DFT results

crystal; symmetry; system; theory; cell volume per atom [Å3/atom]; experimental value
Al3AsSb2; Imm2; -; GGA-PBEsol; 27; -
TaNb3CB3; R3m; -; MACE-MPA-0 (machine-learned potential); 12; -
WMo2N3; P-6m2; (11-20) biaxial strain, ε = +1%; r²SCAN; 10; -
rutile NbO2; P42/mnm; at 4 GPa; GGA-PBEsol; 11; NbO2 (I41/a) at ambient pressure: volume 11.72 Å³/atom (diffraction)
MnCo3; P-6m2; -; MEAM (force field); 11; -
RuIrCu6Al8; Cmmm; -; GGA-PBE; 13; -
Li16Ta2N8O; R-3; (0001) biaxial strain, ε = -1.5%; GGA-PBE; 10; -
cubic lanthanum titanium trioxide; -; -; GGA-PBE; 12; volume 12.05 Å³/atom (diffraction)
Na2Li2AsBr; R3m; -; GGA-PBE; 26; -
TaVS5; I4mm; -; GGA-PBE; 32; -
ScSbO4; I-4; -; r²SCAN; 27; -
Cs2HF; R-3m; -; PET-OMAD-S+D3(BJ) (machine-learned potential); 27; -